Calculated properties

Within PBE+D3(BJ), B2 MgAg [Pm-3m] (+4.5% biaxial strain in the (001) plane) (remark: doubtful: the k-mesh, or the interpolation on it, may be too coarse) is found to have a volume per atom of 18 Å³ per atom. Measurements on unstrained MgAg (Pm-3m) find a volume of 18.16 Å³/atom (diffraction).
Within DFT (r2SCAN), MgCd₂Se₃ [I-4m2] is found to have a theoretical band gap of 1.7 eV.
SrGaSiH [P3m1] was studied in DFT (PBEsol), where its crystallographic density D_x equals 4.280 g/cm³, its a equals 4.151 Å, its c equals 4.848 Å and its mean distance d_avg of the 3 nearest atoms from the Si site equals 2.447 Å. Experiment gives it a = 4.188, c = 5.003 Å (diffraction).
CaCu5-type LaCu5 [P6/mmm] was studied in DFT (PBEsol), where its volume per atom equals 15 Å³ per atom.
ReP2 [P63/mmc] was studied in vdW-DF-C09, where its density of states within about 0.2 eV of the Fermi energy equals 0.444 states/eV per atom.
Within DFT (r2SCAN), 4H-elemental silver is found to have a bulk resistivity × MFP, basal plane of 8.412 10⁻¹⁶ Ω m² and a ρ_0λ along c of 8.851 10⁻¹⁶ Ω m².
Within PET-OMat-S (machine-learned potential), LiCu₂ [P6/mmm] is found to have a bulk modulus B of 82 GPa.
Within DFT (PBEsol), carobbiite (potassium fluoride) is found to have a volume per atom of 19 Å³ per atom. When it is measured, the volume is 19.11 Å³/atom (diffraction).
Zr₂N₂S [P-3m1] ((0001) biaxial strain, ε = -1.5%) was studied in DFT (r2SCAN), where its volume per atom equals 14 Å³ per atom. As measured, unstrained Zr2N2S (P-3m1) has a volume of 14.43 Å³/atom (diffraction).
Within DFT (PBEsol), AuCu3-type YIn₃ [Pm-3m] ((001) biaxial strain, ε = +0.5%) is found to have a basal-plane ρ_e-ph at 300 K of 13.16 μΩ cm, an e-ph resistivity at 300 K (I ∥ c) of 12.54 μΩ cm, a λ_e-ph of 0.468 and an electronic mean free path ℓ at 300 K of 9.499 nm. Measurements on unstrained YIn3 (Pm-3m) find a resistivity of 8 μΩ cm (single crystal, 295 K, four-wire resistance).
Within DFT-LDA, CsYTe2 [R-3m] is found to have a conduction-band effective mass of 0.40 mₑ.
Within PBE+D3, CuAu-ordered Ga₂PAs [P-4m2] (biaxially strained by +2.25% in the (001) plane, cell otherwise fixed) is found to have a total energy per atom referenced to zero strain of 11.03 meV atom⁻¹ and an average in-plane stress (tensile positive) of 3.427 GPa.